Simulation summary

r2SCAN meta-GGA run on NiPd5Zn6 (Cmmm) finished: E_form = -0.5 eV per atom
r2SCAN meta-GGA run on KGdF4 (Pnma) finished: E_form = -4.0 eV per atom
r2SCAN meta-GGA run on Ho4RhIn (F-43m) finished: E_form = -0.7 eV per atom
r²SCAN+rVV10 run on K2BaHgAs2 (Pmc21) finished: E_form = -0.8 eV per atom
r²SCAN+rVV10 run on Hg2GeS4 (I-42m) finished: E_form = -0.3 eV per atom
r2SCAN meta-GGA run on AgB2O4 (I-42d) finished: E_form = -1.9 eV per atom
r2SCAN meta-GGA run on Ni3Rh2Se8 (C2/m) finished: E_form = -0.3 eV per atom
r2SCAN meta-GGA run on La4CoSn (C2/m) finished: E_form = -0.4 eV per atom
r2SCAN meta-GGA run on B33 ZrNi (Cmcm) finished: E_form = -0.5 eV per atom; vs measured: formation enthalpy -101 kJ/mol (give or take 0.016, by direct synthesis calorimetry)
r²SCAN+U run on Gd4Cr4O11 (P1) finished: E_form = -3.0 eV per atom
r2SCAN meta-GGA run on Sc2Rh5AgB2 (P4/mbm) finished: E_form = -0.7 eV per atom
r2SCAN meta-GGA run on SrIrCuAl5 (Imm2) finished: E_form = -0.5 eV per atom
r2SCAN meta-GGA run on Ag2TcO2F4 (C2/m) finished: E_form = -1.6 eV per atom
r2SCAN meta-GGA run on Ni8Al2Sb (C2/m) finished: E_form = -0.3 eV per atom
r2SCAN meta-GGA run on IrPdCuGa (F-43m) finished: E_form = -0.3 eV per atom
r²SCAN+rVV10 run on C13H8CuN4O6 (P-1) finished: E_form = -0.3 eV per atom